TiCoPtGa in R3m, rhombohedral was studied in DFT (PBEsol), where its lattice constant a equals 4.259 Å and its lattice constant c equals 10.41 Å.
Within DFT (PBEsol), Ni_Co (next to 4 Sc and 4 Zr) in Sc2ZrCo3 in P-3m1, trigonal (1 of 18 replaced) is found to have a lattice constant a of 4.393 Å, a lattice constant c of 10.75 Å, a mean distance from the doped site to its 8 nearest neighbours of 2.712 Å and a change in volume per atom of 0.141 %.
Cl_O in Sr3AlO in Pm-3m, cubic (1 of 8 replaced) was studied in r2SCAN meta-GGA, where its lattice constant a equals 5.240 Å, its mean distance from the doped site to its 6 nearest neighbours equals 2.847 Å and its change in volume per atom equals 3.769 %.
Sb substituting for Ge in Ti4AlGeC2 in P-6m2 (1 in 4) was studied in r2SCAN meta-GGA, where its lattice constant a equals 3.087 Å, its lattice constant c equals 13.37 Å, its mean distance from the doped site to its 12 nearest neighbours equals 2.945 Å and its change in volume per atom equals 1.420 %.
ScNi2B2C in I4/mmm was studied in r2SCAN meta-GGA, where its lattice constant a equals 3.362 Å, its lattice constant c equals 10.61 Å, its density equals 5.425 g/cm³, its mean distance to the nearest neighbour equals 1.820 Å and its shortest distance between two atoms equals 1.480 Å. Experimentally, it has a = 3.37, c = 10.703 Å (powder).
Within DFT (PBEsol), Mn_Mg in MgLa5Sc2 in I4mm, tetragonal (1 of 4 replaced) is found to have a lattice constant a of 6.947 Å, a lattice constant c of 9.823 Å, a mean distance from the doped site to its 12 nearest neighbours of 3.379 Å and a change in volume per atom of -1.178 %.
Within DFT (PBEsol), Mg substituting for Fe in Fe3Ge in Pm-3m (1 in 24) is found to have a lattice constant a of 3.597 Å, a mean distance from the doped site to its 12 nearest neighbours of 2.598 Å and a change in volume per atom of 1.139 %.
Mo_W (site 1 of 3) in TaW3Se7Te in P3m1, trigonal (8.33% Mo substitution) was studied in r²SCAN+D3(BJ), where its lattice constant a equals 3.355 Å, its lattice constant c equals 26.39 Å, its mean distance from the doped site to its 6 nearest neighbours equals 2.541 Å and its change in volume per atom equals -0.035 %.
Within DFT (PBEsol), Ge substituting for Al (next to 6 Al, 1 Co, 1 Cu and 4 W) in W4CoCuAl10 in Pmmm (10% Ge) is found to have a lattice constant a of 3.726 Å, a lattice constant b of 7.534 Å, a lattice constant c of 8.171 Å, a mean distance from the doped site to its 12 nearest neighbours of 2.756 Å and a change in volume per atom of -0.140 %.
Within DFT (PBEsol), Cr_Fe (site 4 of 5) in MnFe5CoNi5 in P4mm, tetragonal (10% Cr substitution) (remark: doubtful) is found to have a lattice constant a of 2.458 Å, a lattice constant c of 21.24 Å, a mean distance from the doped site to its 12 nearest neighbours of 2.473 Å and a change in volume per atom of 0.780 %.
Within r2SCAN meta-GGA, C substituting for N in Hf2ZrN in Cmmm (1 in 9) is found to have a lattice constant a of 4.860 Å, a lattice constant b of 9.110 Å, a lattice constant c of 3.207 Å, a mean distance from the doped site to its 6 nearest neighbours of 2.270 Å and a change in volume per atom of 0.509 %.
Within r2SCAN meta-GGA, La_Ca in BaCaZnSe3 in Cmcm, orthorhombic (1 of 6 replaced) is found to have a lattice constant a of 4.282 Å, a lattice constant b of 14.13 Å, a lattice constant c of 11.19 Å, a mean distance from the doped site to its 6 nearest neighbours of 3.004 Å and a change in volume per atom of 1.965 %.
Within DFT (PBEsol), In4Ga3As2Sb5 in P1, triclinic is found to have a lattice constant a of 4.012 Å, a lattice constant b of 9.047 Å and a lattice constant c of 10.31 Å.
P_S (site 2 of 2) in a sheet of NiCuS4 (1 of 24 replaced) was studied in r2SCAN meta-GGA, where its lattice constant a equals 5.300 Å, its lattice constant b equals 10.53 Å, its height between the outermost atoms equals 2.211 Å, its mean distance from the doped site to its 3 nearest neighbours equals 2.138 Å and its change in area per atom equals 0.707 %.
Within r2SCAN meta-GGA, Bi substituting for Mo in wolframite-type MgMoO4 in P2/c (1 in 4) is found to have a lattice constant a of 4.717 Å, a lattice constant b of 5.746 Å, a lattice constant c of 4.990 Å, a mean distance from the doped site to its 4 nearest neighbours of 2.054 Å and a change in volume per atom of 3.567 %.
V2CrB6 in P6/mmm, hexagonal was studied in r2SCAN meta-GGA, where its lattice constant a equals 5.153 Å and its lattice constant c equals 3.038 Å.
Within HSE06 hybrid DFT, P_Al (site 2 of 2) in SrAl4O7 in C2/c, monoclinic (1 of 16 replaced) is found to have a lattice constant a of 13.28 Å, a lattice constant b of 9.008 Å, a lattice constant c of 5.483 Å, a mean distance from the doped site to its 4 nearest neighbours of 1.837 Å and a change in volume per atom of -0.020 %.
Within r2SCAN meta-GGA, In_Ta in NiTa2O6 in P4_2/mnm, tetragonal (1 of 8 replaced) is found to have a lattice constant a of 4.715 Å, a lattice constant c of 9.089 Å, a mean distance from the doped site to its 6 nearest neighbours of 2.139 Å and a change in volume per atom of -0.493 %.
Ga8N3P3Sb2 in Pm, monoclinic was studied in DFT (PBEsol), where its lattice constant a equals 6.815 Å, its lattice constant b equals 3.790 Å and its lattice constant c equals 12.40 Å.
Ba8Pd3Cu in R-3m, rhombohedral was studied in r2SCAN meta-GGA, where its lattice constant a equals 9.266 Å and its lattice constant c equals 22.75 Å.
Within r2SCAN meta-GGA, Zn substituting for Al in In2Al2As3Sb in Amm2 (8.33% Zn) is found to have a lattice constant a of 4.187 Å, a lattice constant b of 8.533 Å, a lattice constant c of 12.10 Å, a mean distance from the doped site to its 4 nearest neighbours of 2.515 Å and a change in volume per atom of -0.279 %.
RbCsAu4As2 in F222 was studied in r2SCAN meta-GGA, where its lattice constant a equals 8.467 Å, its lattice constant b equals 8.478 Å, its lattice constant c equals 15.39 Å, its density equals 6.951 g/cm³, its mean distance to the nearest neighbour equals 2.792 Å and its mean distance from As to its 4 nearest neighbours equals 2.438 Å.
Within r²SCAN+D3(BJ), SnGeBi4Se8 in Cm is found to have a lattice constant a of 26.99 Å, a lattice constant b of 4.105 Å, a lattice constant c of 7.113 Å, a density of 7.018 g/cm³, a mean distance to the nearest neighbour of 2.819 Å and a β of the conventional cell of 95.03 °.
Within r2SCAN meta-GGA, Ta_V in VSe in Cmcm, orthorhombic (1 of 16 replaced) is found to have a lattice constant a of 3.857 Å, a lattice constant b of 6.364 Å, a lattice constant c of 6.028 Å, a mean distance from the doped site to its 6 nearest neighbours of 2.676 Å and a change in volume per atom of 0.245 %.
Within r²SCAN+D3(BJ), Pb_Bi (5-fold site) in BiSbSe3 in Pmn2_1, orthorhombic (1 of 8 replaced) is found to have a lattice constant a of 4.044 Å, a lattice constant b of 12.25 Å, a lattice constant c of 11.36 Å, a mean distance from the doped site to its 5 nearest neighbours of 3.003 Å and a change in volume per atom of 0.044 %.
SiTe in Cmc2_1, orthorhombic was studied in r²SCAN+D3(BJ), where its lattice constant a equals 3.834 Å, its lattice constant b equals 14.73 Å and its lattice constant c equals 4.060 Å.
Within r2SCAN meta-GGA, Bi_Sn in TiCoCuSn in F-43m, cubic (1 of 8 replaced) is found to have a lattice constant a of 6.127 Å, a mean distance from the doped site to its 8 nearest neighbours of 2.717 Å and a change in volume per atom of 1.509 %.
Al substituting for Zn (site 1 of 2) in Zn2GeO4 in R-3 (1 in 12) was studied in r2SCAN meta-GGA, where its lattice constant a equals 14.27 Å, its lattice constant c equals 9.513 Å, its mean distance from the doped site to its 4 nearest neighbours equals 1.785 Å and its change in volume per atom equals -0.263 %.
Within r2SCAN meta-GGA, Bi_Zr in Al4Zr2C5 in R-3m, rhombohedral (1 of 6 replaced) is found to have a lattice constant a of 3.369 Å, a lattice constant c of 41.27 Å, a mean distance from the doped site to its 6 nearest neighbours of 2.504 Å and a change in volume per atom of 2.199 %.
WRu5Al4 in P4/mmm, tetragonal was studied in r2SCAN meta-GGA, where its lattice constant a equals 3.002 Å and its lattice constant c equals 15.10 Å.
Within r2SCAN meta-GGA, Na_Zr (site 1 of 2) in ordered Zr0.8Ti0.2C in C2/m, monoclinic (1 of 12 replaced) is found to have a lattice constant a of 5.703 Å, a lattice constant b of 3.295 Å, a lattice constant c of 13.53 Å, a mean distance from the doped site to its 6 nearest neighbours of 2.486 Å and a change in volume per atom of 0.707 %.
Si_B (site 3 of 3) in AlB6N7 in C2, monoclinic (1 of 24 replaced) was studied in r2SCAN meta-GGA, where its lattice constant a equals 8.324 Å, its lattice constant b equals 3.766 Å, its lattice constant c equals 5.946 Å, its mean distance from the doped site to its 4 nearest neighbours equals 1.717 Å and its change in volume per atom equals 1.862 %.